Relaxed structures from a DFT study of interstitial Mn in SrBi2Ta2O9 (Cmc21)

They can include metastable forms and reference structures, such as a clean host or a free molecule. Learned potentials proposed many of the starting structures, and made any amorphous part.

A periodic cell (Bi16MnO72Sr8Ta16, charge +3, atomic moments summing to 3.8 μB), relaxed in r2SCAN with forces of up to 0.12 eV/Å left:
113
Lattice="0 0 -11.1166 0 11.1055 -5.5583 12.5713 -2.7764 0" pbc="T T T"
O 10.375 8.463 -15.542
O 1.709 8.392 -15.395
O 6.338 8.384 -15.094
O 0.003 6.75 -14.084
O 3.961 7.334 -14.132
Ta 10.452 4.192 -14.019
O 8.596 4.516 -14.009
Ta 2.109 6.974 -13.991
Sr 0.008 9.72 -13.996
Bi 7.475 6.669 -13.513
Bi 5.071 9.532 -13.54
O 10.4 8.23 -12.769
O 10.471 2.697 -12.749
O 2.084 5.51 -12.71
O 1.772 2.754 -12.602
O 10.848 5.475 -12.583
O 1.731 8.308 -12.599
O 6.056 2.772 -12.364
O 6.037 5.443 -12.435
O 6.314 8.229 -12.3
O 8.629 1.054 -11.342
O 0.01 4.414 -11.258
O 8.653 6.441 -11.3
O 12.522 7.196 -11.281
O 3.981 9.439 -11.265
Ta 10.494 1.348 -11.247
Sr 0.036 1.391 -11.193
O 3.957 3.953 -11.198
Ta 2.09 4.185 -11.202
Sr 0.032 6.943 -11.222
Ta 10.558 7.006 -11.239
Ta 2.135 9.722 -11.212
Mn 5.919 4.177 -11.029
Bi 8.628 4.319 -10.798
Bi 4.962 7.196 -10.758
Bi 7.571 -1.251 -10.726
Bi 4.952 1.3 -10.722
O 10.413 2.949 -10.037
O 10.402 8.458 -9.971
O 2.1 0.076 -9.945
O 10.835 5.605 -9.852
O 2.075 5.662 -9.919
O 10.864 0.1 -9.81
O 1.728 2.826 -9.824
O 1.694 8.393 -9.832
O 6.137 2.858 -9.715
O 6.078 5.511 -9.715
O 6.254 0.031 -9.531
O 6.301 8.398 -9.534
O 8.68 4.547 -8.668
O 12.537 -1.628 -8.528
O 8.617 -0.946 -8.537
O 3.962 1.65 -8.501
O 12.548 3.922 -8.519
O 3.963 7.373 -8.5
Ta 10.48 -1.349 -8.437
Ta 2.1 1.398 -8.434
Sr 0.041 4.158 -8.408
Ta 2.138 6.98 -8.432
Sr 0.018 9.77 -8.409
Ta 10.61 4.183 -8.349
Bi 7.5 6.747 -7.963
Bi 5.037 9.538 -7.968
Bi 7.629 1.167 -7.925
Bi 4.968 3.923 -7.933
O 10.443 2.664 -7.214
O 2.122 5.502 -7.16
O 10.45 8.244 -7.214
O 2.039 -0.069 -7.148
O 1.719 2.738 -7.057
O 1.665 8.295 -7.053
O 10.879 -0.066 -7.034
O 10.885 5.499 -7.022
O 6.324 -0.121 -6.756
O 6.318 2.669 -6.789
O 6.25 5.413 -6.823
O 6.327 8.253 -6.761
O 8.603 6.573 -5.894
O 8.632 1.009 -5.822
O 12.564 1.646 -5.749
O 3.954 3.776 -5.732
Ta 2.104 4.171 -5.656
Ta 10.449 6.981 -5.652
O 12.534 7.198 -5.71
O 3.955 9.363 -5.749
Ta 2.095 9.712 -5.665
Sr 0.035 1.418 -5.633
Ta 10.494 1.374 -5.644
Sr 0.025 6.954 -5.582
Bi 5.037 1.442 -5.254
Bi 7.514 4.294 -5.274
Bi 7.552 -1.245 -5.169
Bi 5.008 7.148 -5.186
O 2.044 0.081 -4.379
O 10.452 2.882 -4.421
O 2.115 5.631 -4.372
O 10.871 0.076 -4.261
O 1.683 2.851 -4.27
O 10.797 5.643 -4.265
O 6.274 2.84 -4.07
O 6.285 0.074 -3.982
O 6.236 5.576 -4.045
O 3.943 1.74 -3.092
O 12.559 -1.592 -2.94
Ta 10.469 -1.354 -2.874
O 8.625 -0.891 -2.911
Ta 2.091 1.418 -2.887
Sr 0.023 4.209 -2.856
Bi 4.902 3.951 -2.765
Bi 7.532 1.203 -2.372
O 2.097 -0.058 -1.606
O 10.902 -0.047 -1.474
O 6.249 -0.055 -1.157

A periodic cell (Bi16MnO72Sr8Ta16, charge +1, atomic moments summing to 3.9 μB), relaxed in r2SCAN with forces of up to 0.26 eV/Å left:
113
Lattice="0 0 -11.1166 0 11.1055 -5.5583 12.5713 -2.7764 0" pbc="T T T"
O 10.498 8.384 -15.503
O 1.698 8.355 -15.416
O 6.279 8.429 -15.089
O 8.616 4.553 -14.133
O 0.012 6.675 -14.083
O 3.934 7.34 -14.076
Ta 10.455 4.151 -14.044
Ta 2.076 6.946 -14.006
Sr 0.002 9.736 -14.035
Bi 7.51 6.8 -13.557
Bi 5.023 4.012 -13.534
Bi 5.018 9.58 -13.53
O 10.451 2.712 -12.712
O 2.112 5.478 -12.725
O 10.911 5.491 -12.672
O 10.467 8.296 -12.724
O 1.69 2.725 -12.63
O 1.684 8.283 -12.63
O 6.298 2.711 -12.337
O 6.253 5.495 -12.332
O 6.284 8.251 -12.327
O 8.609 0.976 -11.336
Ta 10.457 1.348 -11.265
O 12.569 1.617 -11.295
O 3.947 3.783 -11.328
O 8.66 6.517 -11.324
Sr 0.021 6.901 -11.254
Ta 10.524 6.902 -11.35
O 3.956 9.337 -11.338
O 0.021 9.981 -11.309
Sr 12.569 -1.407 -11.217
Ta 2.097 4.142 -11.233
Ta 2.104 9.704 -11.248
Bi 5.036 1.597 -10.765
Bi 7.538 4.392 -10.76
Bi 4.973 7.151 -10.824
Bi 7.524 -1.191 -10.744
O 10.88 0.033 -9.863
O 2.095 0.057 -9.933
O 1.712 2.8 -9.856
O 10.433 2.795 -9.934
O 2.102 5.6 -9.94
O 10.991 5.587 -9.879
O 1.728 8.331 -9.865
O 10.398 8.326 -9.912
O 6.26 0.108 -9.55
O 6.181 5.654 -9.583
O 6.311 2.878 -9.536
O 6.215 8.437 -9.529
O 8.748 4.793 -8.671
O 8.61 -1.018 -8.586
Mn 9.745 6.737 -8.641
Ta 10.464 -1.361 -8.485
O 0.009 1.158 -8.502
O 3.954 1.768 -8.531
O 12.555 3.89 -8.481
Sr 0.021 4.129 -8.453
Ta 10.558 4.08 -8.486
Ta 2.154 6.937 -8.452
O 3.979 7.296 -8.522
Ta 2.101 1.4 -8.447
Sr 0.203 9.737 -8.438
Bi 7.519 1.226 -7.985
Bi 4.957 3.939 -7.976
Bi 7.137 6.877 -7.986
Bi 4.932 9.665 -7.954
O 2.139 -0.08 -7.172
O 2.13 5.458 -7.181
O 10.386 8.226 -7.193
O 10.861 -0.026 -7.089
O 1.699 2.721 -7.067
O 10.374 2.73 -7.132
O 10.866 5.558 -7.113
O 1.73 8.261 -7.071
O 6.264 -0.079 -6.775
O 6.285 2.691 -6.786
O 6.128 5.476 -6.738
O 6.156 8.324 -6.734
O 12.568 1.631 -5.757
O 3.932 3.745 -5.77
O 0.011 9.953 -5.757
Sr 12.566 -1.394 -5.686
O 8.605 0.97 -5.734
Ta 10.451 1.351 -5.687
Ta 2.088 4.151 -5.674
O 8.59 6.564 -5.665
Sr 0.002 6.929 -5.666
O 3.94 9.376 -5.743
Ta 2.08 9.713 -5.657
Ta 10.433 6.903 -5.649
Bi 7.517 -1.181 -5.185
Bi 5.016 1.589 -5.201
Bi 7.507 4.398 -5.192
Bi 4.926 7.157 -5.113
O 2.104 0.033 -4.367
O 10.471 2.798 -4.367
O 2.134 5.613 -4.391
O 10.882 0.012 -4.31
O 1.68 2.803 -4.296
O 10.891 5.559 -4.312
O 6.241 0.099 -3.982
O 6.288 2.882 -3.993
O 6.227 5.663 -3.971
O 12.556 -1.658 -2.955
O 8.613 -0.989 -2.999
O 3.946 1.767 -2.989
Ta 10.465 -1.351 -2.92
Ta 2.1 1.418 -2.898
Sr 12.556 1.39 -2.889
Bi 7.521 1.243 -2.432
O 2.125 -0.075 -1.617
O 10.876 -0.061 -1.513
O 6.233 -0.052 -1.224

A periodic cell (Bi16MnO72Sr8Ta16, charge +5, atomic moments summing to 1.9 μB), relaxed in r2SCAN with forces of up to 0.16 eV/Å left:
113
Lattice="0 0 -11.1166 0 11.1055 -5.5583 12.5713 -2.7764 0" pbc="T T T"
O 10.435 8.472 -15.536
O 1.711 8.41 -15.399
O 6.374 8.333 -15.072
O 8.606 4.52 -14.201
O 0.009 6.764 -14.052
O 3.967 7.339 -14.143
Ta 10.461 4.208 -14.008
Ta 2.109 6.99 -13.994
Sr 0.018 9.747 -13.982
Bi 7.483 6.676 -13.599
Bi 5.068 9.459 -13.546
O 10.461 8.282 -12.765
O 10.46 2.72 -12.73
O 2.138 5.528 -12.708
O 1.911 2.792 -12.603
O 10.773 5.523 -12.611
O 1.742 8.326 -12.602
O 6.199 5.065 -12.53
O 5.574 2.671 -12.427
O 6.277 8.099 -12.336
O 8.573 1.016 -11.335
O 0.034 4.433 -11.304
O 8.606 6.634 -11.299
O 12.517 7.15 -11.276
Sr 0.044 1.424 -11.195
Ta 10.381 1.408 -11.225
Mn 5.643 4.048 -11.189
Ta 1.941 4.24 -11.209
Sr 12.539 4.242 -11.217
Ta 10.543 7.055 -11.245
O 3.995 9.385 -11.223
Ta 2.143 9.717 -11.211
O 4.001 4.275 -10.97
Bi 4.869 1.063 -10.786
Bi 7.603 -1.28 -10.703
Bi 4.98 7.195 -10.706
Bi 8.391 4.601 -10.617
O 6.159 2.844 -10.043
O 10.401 2.914 -9.969
O 6.289 5.376 -9.99
O 2.133 0.1 -9.942
O 10.711 5.598 -9.878
O 1.986 5.694 -9.915
O 10.456 8.489 -9.949
O 10.883 0.124 -9.836
O 1.772 2.862 -9.842
O 1.699 8.406 -9.826
O 6.258 -0.013 -9.534
O 6.319 8.383 -9.516
O 8.638 -0.972 -8.551
Ta 10.523 -1.314 -8.459
O 0.007 1.19 -8.542
O 3.989 1.719 -8.511
O 12.532 3.988 -8.499
O 8.64 4.608 -8.5
O 3.98 7.324 -8.521
Ta 2.131 1.418 -8.429
Sr 0.028 4.192 -8.402
Ta 2.126 6.998 -8.434
Sr 0.006 9.778 -8.427
Ta 10.587 4.181 -8.348
Bi 5.023 9.502 -7.982
Bi 7.671 1.106 -7.911
Bi 4.952 3.937 -7.828
Bi 7.611 6.808 -7.783
O 10.438 2.686 -7.182
O 2.096 5.528 -7.162
O 10.407 8.267 -7.208
O 2.075 -0.045 -7.132
O 1.725 2.761 -7.065
O 1.706 8.328 -7.055
O 10.891 -0.033 -7.049
O 10.885 5.53 -7.026
O 6.321 2.624 -6.857
O 6.37 -0.204 -6.753
O 6.249 5.466 -6.796
O 6.328 8.281 -6.714
O 8.632 0.981 -5.808
O 3.96 3.819 -5.797
O 0.005 4.436 -5.76
O 8.613 6.599 -5.803
Ta 2.059 4.188 -5.665
O 12.557 7.24 -5.738
O 3.987 9.442 -5.716
Ta 2.108 9.729 -5.662
Sr 0.035 1.412 -5.649
Ta 10.494 1.381 -5.637
Sr 0.029 6.97 -5.593
Ta 10.514 6.987 -5.641
Bi 5.072 1.335 -5.343
Bi 7.609 -1.3 -5.153
Bi 7.58 4.282 -5.237
Bi 5.002 7.122 -5.196
O 1.985 0.07 -4.374
O 10.49 2.869 -4.403
O 2.118 5.64 -4.371
O 10.896 0.077 -4.266
O 1.677 2.873 -4.277
O 10.856 5.652 -4.273
O 6.262 2.806 -4.138
O 6.23 5.578 -4.058
O 6.299 0.035 -4
O 3.925 1.713 -3.269
Bi 4.783 3.869 -2.999
O 8.624 -0.826 -2.927
O 0.002 1.231 -2.872
Ta 2.088 1.415 -2.904
Sr 0.001 4.228 -2.877
Ta 10.492 -1.315 -2.843
Bi 7.51 1.137 -2.422
O 2.15 -0.025 -1.6
O 10.884 -0.005 -1.461
O 6.225 -0.077 -1.171

A periodic cell (Bi16MnO72Sr8Ta16, charge +7), relaxed in r2SCAN with forces of up to 0.12 eV/Å left:
113
Lattice="0 0 -11.1166 0 11.1055 -5.5583 12.5713 -2.7764 0" pbc="T T T"
O 10.463 8.385 -15.472
O 1.706 8.327 -15.406
O 6.195 8.585 -15.1
O 12.559 3.885 -14.12
O 3.987 7.349 -14.138
Ta 10.623 4.128 -14.022
O 8.579 4.41 -14.007
Sr 12.552 6.941 -14.012
Ta 2.143 6.963 -13.985
Bi 7.453 7.054 -13.761
Bi 4.929 4.018 -13.511
Bi 4.925 9.673 -13.543
O 10.453 2.676 -12.725
O 2.097 5.484 -12.716
O 10.581 8.265 -12.724
O 1.667 2.693 -12.618
O 10.909 5.432 -12.612
O 1.669 8.259 -12.623
O 6.354 5.492 -12.546
O 6.261 8.324 -12.385
O 6.333 2.71 -12.318
Bi 8.036 4.359 -11.854
O 8.676 6.545 -11.739
O 3.957 3.762 -11.451
O 8.612 1.008 -11.351
O 0.003 4.357 -11.256
Ta 10.488 6.942 -11.253
O 3.938 9.186 -11.304
Sr 0.001 1.353 -11.19
Ta 10.474 1.356 -11.205
Ta 2.101 4.125 -11.219
Sr 0.034 6.885 -11.215
O 12.547 7.093 -11.183
Ta 2.049 9.665 -11.183
Bi 4.964 1.429 -11.062
Bi 5.001 7.295 -10.83
Bi 7.55 -1.015 -10.689
O 2.11 0.005 -9.92
O 10.431 2.82 -9.939
O 2.129 5.576 -9.91
O 10.326 8.345 -9.945
O 10.839 0.007 -9.832
O 1.805 2.775 -9.841
O 10.638 5.544 -9.828
O 7.281 5.857 -9.825
O 1.706 8.3 -9.821
O 6.239 0.338 -9.607
O 6.336 8.438 -9.585
O 6.192 3.525 -9.384
Mn 7.103 4.708 -8.733
O 4.028 7.337 -8.57
O 8.565 -0.982 -8.466
O 0.031 1.184 -8.509
O 12.55 3.909 -8.516
Ta 10.671 4.125 -8.45
Ta 10.428 -1.361 -8.437
Ta 2.023 1.319 -8.441
O 3.965 1.645 -8.43
Sr 0.042 4.096 -8.447
Ta 2.222 6.924 -8.439
Sr 12.563 6.913 -8.408
O 8.51 4.088 -8.191
Bi 4.973 9.577 -8.006
Bi 7.523 1.26 -7.856
Bi 8.01 7.719 -7.919
Bi 4.44 3.606 -7.697
O 6.22 5.319 -7.515
O 10.527 2.635 -7.185
O 10.442 8.193 -7.201
O 2.059 -0.136 -7.126
O 1.786 2.723 -7.066
O 2.157 5.438 -7.15
O 10.787 5.452 -7.052
O 1.716 8.222 -7.067
O 10.874 -0.075 -7.042
O 6.243 -0.098 -6.755
O 6.332 8.389 -6.774
O 6.152 2.659 -6.718
O 8.566 1.035 -5.825
O 8.562 6.726 -5.845
O 3.948 9.367 -5.804
Sr 0 1.349 -5.671
Ta 10.436 1.369 -5.696
O 12.569 1.572 -5.684
O 12.544 7.109 -5.725
Ta 2.058 9.666 -5.676
O 3.903 3.704 -5.623
Ta 1.983 4.151 -5.589
Sr 0.003 6.933 -5.649
Ta 10.434 6.927 -5.644
Bi 7.547 -1.226 -5.316
Bi 4.941 7.283 -5.18
Bi 5.034 1.482 -5.08
Bi 7.582 4.266 -4.978
O 2.15 0.015 -4.354
O 10.416 2.818 -4.409
O 10.749 0.012 -4.279
O 2.107 5.599 -4.347
O 10.753 5.559 -4.283
O 1.683 2.759 -4.25
O 6.275 5.73 -4.176
O 6.341 0.031 -3.985
O 6.341 2.819 -3.907
O 12.52 -1.682 -2.984
Ta 10.571 -1.36 -2.895
Ta 2.129 1.381 -2.858
O 3.984 1.729 -2.836
Sr 0.01 4.136 -2.83
O 8.559 -1.263 -2.75
Bi 7.57 1.16 -2.453
O 2.051 -0.098 -1.593
O 10.867 -0.074 -1.498
O 6.166 0.007 -1.222

A periodic cell (Bi16MnO72Sr8Ta16, charge +2, atomic moments summing to 2.9 μB), relaxed in r2SCAN with forces of up to 0.14 eV/Å left:
113
Lattice="0 0 -11.1166 0 11.1055 -5.5583 12.5713 -2.7764 0" pbc="T T T"
O 10.372 8.407 -15.513
O 1.709 8.39 -15.398
O 6.328 8.421 -15.103
O 0.012 6.738 -14.102
O 3.958 7.35 -14.135
Ta 10.473 4.192 -14.006
Ta 2.107 6.972 -13.998
Sr -0.001 9.722 -14.016
O 8.612 4.51 -13.9
Bi 7.46 6.705 -13.493
Bi 5.056 9.572 -13.544
O 10.545 2.694 -12.728
O 2.1 5.499 -12.727
O 10.412 8.251 -12.743
O 1.739 2.731 -12.614
O 10.921 5.514 -12.62
O 1.719 8.296 -12.604
O 6.017 5.502 -12.378
O 6.129 2.789 -12.316
O 6.295 8.261 -12.308
O 8.649 1.082 -11.333
O 3.951 3.853 -11.318
O 0.039 4.382 -11.294
O 8.663 6.44 -11.335
O 12.545 7.224 -11.288
O 3.971 9.442 -11.288
Ta 10.524 1.35 -11.23
Sr 0.026 1.37 -11.203
Ta 2.099 4.17 -11.214
Sr 0.034 6.921 -11.222
Ta 10.568 6.981 -11.232
Ta 2.115 9.725 -11.221
Bi 8.58 4.274 -10.988
Mn 6.012 4.248 -10.937
Bi 4.915 7.23 -10.764
Bi 7.572 -1.216 -10.725
Bi 4.943 1.375 -10.728
O 2.094 0.081 -9.958
O 10.4 8.426 -9.958
O 10.892 0.018 -9.857
O 10.583 2.791 -9.911
O 2.118 5.648 -9.936
O 10.922 5.606 -9.856
O 1.73 2.826 -9.826
O 1.694 8.388 -9.844
O 6.094 2.893 -9.645
O 5.981 5.57 -9.624
O 6.292 8.41 -9.55
O 6.26 0.076 -9.537
O 8.703 4.518 -8.767
O 12.542 -1.638 -8.521
O 8.618 -0.931 -8.549
O 3.951 1.653 -8.495
O 0.015 6.707 -8.486
O 3.944 7.415 -8.507
Ta 10.474 -1.361 -8.445
Ta 2.088 1.396 -8.437
Sr 0.012 4.168 -8.429
Ta 10.577 4.178 -8.402
Ta 2.119 6.971 -8.432
Sr 0.014 9.749 -8.403
Bi 7.454 6.713 -8.018
Bi 5.032 9.538 -7.962
Bi 7.606 1.201 -7.926
Bi 4.925 3.927 -7.909
O 2.053 -0.083 -7.17
O 10.439 2.717 -7.156
O 2.153 5.482 -7.172
O 10.45 8.253 -7.196
O 10.874 -0.042 -7.062
O 1.707 2.733 -7.058
O 10.869 5.505 -7.055
O 1.682 8.287 -7.046
O 6.312 -0.099 -6.763
O 6.303 2.682 -6.76
O 6.242 5.397 -6.806
O 6.321 8.238 -6.785
O 8.588 6.557 -5.897
O 8.625 1.01 -5.819
Ta 10.484 1.383 -5.651
O 12.563 1.651 -5.748
O 3.941 3.754 -5.707
Ta 2.094 4.168 -5.656
Ta 10.425 6.956 -5.672
O 12.534 7.177 -5.709
O 3.955 9.359 -5.749
Ta 2.094 9.709 -5.667
Sr 0.014 1.417 -5.644
Sr 0.002 6.959 -5.611
Bi 7.488 4.306 -5.25
Bi 7.551 -1.225 -5.174
Bi 5.022 1.473 -5.215
Bi 5.013 7.159 -5.176
O 2.073 0.086 -4.394
O 10.437 2.849 -4.377
O 2.119 5.635 -4.386
O 10.871 0.055 -4.282
O 1.675 2.842 -4.273
O 10.781 5.601 -4.288
O 6.287 0.086 -3.98
O 6.269 2.846 -4.025
O 6.239 5.598 -4.017
O 12.56 -1.618 -2.961
O 3.94 1.753 -3.046
Ta 10.463 -1.357 -2.878
O 8.621 -0.907 -2.931
Ta 2.076 1.411 -2.889
Sr 0.013 4.2 -2.862
Bi 4.893 3.943 -2.651
Bi 7.533 1.224 -2.371
O 2.091 -0.074 -1.618
O 10.906 -0.059 -1.492
O 6.255 -0.041 -1.161

A periodic cell (Bi16MnO72Sr8Ta16, charge +4, atomic moments summing to 2.9 μB), relaxed in r2SCAN with forces of up to 0.13 eV/Å left:
113
Lattice="0 0 -11.1166 0 11.1055 -5.5583 12.5713 -2.7764 0" pbc="T T T"
O 10.389 8.488 -15.552
O 1.709 8.396 -15.395
O 6.352 8.366 -15.079
O 8.592 4.508 -14.052
O 0.009 6.751 -14.083
O 3.964 7.34 -14.143
Ta 10.451 4.194 -14.008
Ta 2.11 6.979 -13.989
Sr 0.013 9.725 -13.979
Bi 5.083 9.526 -13.552
Bi 7.456 6.628 -13.515
O 10.485 2.679 -12.768
O 10.404 8.229 -12.77
O 2.099 5.515 -12.704
O 1.798 2.765 -12.599
O 10.842 5.471 -12.58
O 1.739 8.31 -12.596
O 5.963 5.397 -12.492
O 5.958 2.78 -12.398
O 6.315 8.216 -12.294
O 8.608 1.062 -11.329
O 8.652 6.411 -11.294
O 12.516 7.177 -11.274
Sr 0.041 1.399 -11.183
Ta 10.449 1.355 -11.25
O 3.982 3.98 -11.182
Ta 2.029 4.206 -11.196
O 0.044 4.434 -11.235
Sr 0.019 6.973 -11.216
Ta 10.543 6.999 -11.23
O 3.985 9.42 -11.24
Ta 2.131 9.72 -11.205
Mn 5.749 4.157 -11.102
Bi 4.941 1.238 -10.75
Bi 4.968 7.241 -10.766
Bi 7.581 -1.265 -10.713
Bi 8.511 4.325 -10.675
O 10.35 3.014 -10.082
O 10.387 8.474 -9.977
O 2.111 0.075 -9.935
O 6.155 5.434 -9.876
O 2.104 5.663 -9.913
O 10.861 0.141 -9.798
O 1.755 2.831 -9.824
O 6.094 2.876 -9.814
O 10.825 5.63 -9.82
O 1.703 8.387 -9.825
O 6.25 0.016 -9.529
O 6.312 8.401 -9.526
O 8.671 4.558 -8.586
O 12.544 -1.615 -8.532
O 8.624 -0.945 -8.53
O 3.974 1.663 -8.478
O 12.552 3.915 -8.535
O 3.983 7.365 -8.483
Ta 10.492 -1.345 -8.427
Ta 2.115 1.398 -8.426
Sr 0.047 4.153 -8.39
Ta 2.155 6.985 -8.425
Sr 0.026 9.777 -8.409
Ta 10.632 4.192 -8.34
Bi 5.043 9.533 -7.969
Bi 7.66 1.144 -7.909
Bi 4.959 3.908 -7.895
Bi 7.562 6.786 -7.865
O 10.462 2.646 -7.239
O 2.118 5.507 -7.155
O 10.435 8.238 -7.223
O 2.044 -0.065 -7.135
O 1.719 2.739 -7.054
O 1.673 8.301 -7.051
O 10.886 -0.069 -7.024
O 10.895 5.492 -7.004
O 6.342 -0.139 -6.752
O 6.323 2.655 -6.807
O 6.261 5.425 -6.83
O 6.343 8.277 -6.733
O 8.611 6.588 -5.877
O 8.635 1.013 -5.827
O 3.962 3.777 -5.761
Ta 2.098 4.171 -5.656
O 0.002 4.423 -5.74
O 12.532 7.211 -5.711
O 3.966 9.377 -5.737
Ta 2.107 9.714 -5.66
Sr 0.034 1.409 -5.628
Ta 10.502 1.383 -5.641
Sr 0.035 6.955 -5.571
Ta 10.483 6.991 -5.636
Bi 5.049 1.402 -5.279
Bi 7.535 4.276 -5.275
Bi 7.576 -1.265 -5.168
Bi 5.001 7.145 -5.181
O 2.021 0.07 -4.367
O 10.459 2.899 -4.438
O 2.13 5.626 -4.367
O 10.868 0.088 -4.255
O 1.695 2.851 -4.268
O 10.803 5.659 -4.251
O 6.277 2.821 -4.099
O 6.233 5.561 -4.066
O 6.298 0.062 -3.988
O 3.945 1.708 -3.124
O 12.552 -1.577 -2.928
Ta 10.477 -1.351 -2.871
O 8.629 -0.86 -2.901
Ta 2.098 1.417 -2.886
Bi 4.867 3.941 -2.865
Sr 0.02 4.211 -2.865
Bi 7.526 1.186 -2.403
O 2.099 -0.048 -1.593
O 10.901 -0.04 -1.453
O 6.248 -0.048 -1.157

A periodic cell (Bi16MnO72Sr8Ta16, charge +6, atomic moments summing to 1 μB), relaxed in r2SCAN with forces of up to 0.23 eV/Å left:
113
Lattice="0 0 -11.1166 0 11.1055 -5.5583 12.5713 -2.7764 0" pbc="T T T"
O 10.439 8.465 -15.524
O 1.716 8.405 -15.397
O 6.366 8.339 -15.074
O 8.599 4.53 -14.195
O 3.97 7.329 -14.145
Ta 10.459 4.202 -14.007
O 0.005 6.755 -14.047
Ta 2.112 6.991 -13.991
Sr 0.018 9.743 -13.985
Bi 7.455 6.669 -13.58
Bi 5.064 9.48 -13.572
O 10.473 8.287 -12.758
O 10.433 2.723 -12.719
O 2.144 5.524 -12.701
O 1.908 2.795 -12.588
O 6.043 5.143 -12.576
O 10.782 5.52 -12.615
O 1.745 8.323 -12.6
O 5.64 2.79 -12.381
O 6.276 8.143 -12.332
O 8.56 1.01 -11.324
O 0.008 4.444 -11.308
O 8.615 6.601 -11.332
Ta 10.537 7.056 -11.254
O 12.527 7.145 -11.266
Sr 0.042 1.405 -11.198
Ta 10.369 1.393 -11.226
Mn 5.576 4.086 -11.177
Ta 1.878 4.241 -11.215
Sr 12.537 4.251 -11.217
O 3.987 9.34 -11.208
Ta 2.119 9.719 -11.205
O 3.996 4.333 -10.903
Bi 4.856 1.058 -10.753
Bi 7.601 -1.28 -10.71
Bi 8.505 4.535 -10.677
Bi 4.929 7.289 -10.749
O 6.358 5.3 -10.147
O 6.062 2.866 -10.018
O 10.392 2.902 -9.967
O 2.13 0.096 -9.944
O 10.696 5.571 -9.903
O 1.984 5.688 -9.915
O 10.457 8.467 -9.94
O 10.888 0.117 -9.837
O 1.767 2.865 -9.843
O 1.695 8.405 -9.821
O 6.242 -0.018 -9.531
O 6.318 8.375 -9.53
Ta 10.518 -1.31 -8.459
O 8.636 -0.967 -8.543
O 0.018 1.193 -8.534
O 3.991 1.694 -8.543
O 12.529 3.985 -8.501
O 8.638 4.585 -8.549
O 3.976 7.335 -8.539
Ta 2.12 1.413 -8.429
Sr 0.027 4.189 -8.387
Ta 2.129 6.995 -8.431
Sr 0.006 9.774 -8.42
Ta 10.586 4.174 -8.337
Bi 5.045 9.526 -7.983
Bi 7.667 1.111 -7.895
Bi 4.938 3.923 -7.789
Bi 7.641 6.811 -7.777
O 10.441 2.684 -7.171
O 2.106 5.525 -7.157
O 10.411 8.265 -7.197
O 2.083 -0.05 -7.128
O 1.756 2.76 -7.061
O 10.893 -0.031 -7.049
O 10.869 5.532 -7.032
O 1.71 8.322 -7.05
O 6.355 -0.196 -6.75
O 6.31 2.615 -6.831
O 6.265 5.46 -6.829
O 6.346 8.291 -6.72
O 8.626 0.98 -5.807
O 3.978 3.837 -5.762
O 8.609 6.597 -5.801
Ta 2.057 4.189 -5.658
O 0.015 4.421 -5.748
O 12.553 7.225 -5.733
O 3.997 9.451 -5.706
Ta 2.111 9.722 -5.662
Sr 0.045 1.414 -5.644
Ta 10.488 1.371 -5.633
Sr 0.028 6.967 -5.59
Ta 10.516 6.984 -5.631
Bi 5.084 1.335 -5.302
Bi 7.605 -1.321 -5.181
Bi 7.597 4.276 -5.239
Bi 4.999 7.149 -5.218
O 2.016 0.078 -4.37
O 10.488 2.855 -4.394
O 2.117 5.634 -4.362
O 10.892 0.064 -4.271
O 1.708 2.865 -4.267
O 10.852 5.639 -4.277
O 6.28 2.811 -4.118
O 6.216 5.57 -4.092
O 6.317 0.017 -4.002
O 3.966 1.71 -3.181
Bi 4.802 3.962 -3.069
O 8.633 -0.843 -2.927
O 0.006 1.232 -2.87
Ta 2.122 1.415 -2.893
Sr 12.568 1.446 -2.896
Ta 10.512 -1.33 -2.842
Bi 7.567 1.09 -2.447
O 2.14 -0.029 -1.594
O 10.88 -0.003 -1.464
O 6.237 -0.056 -1.179
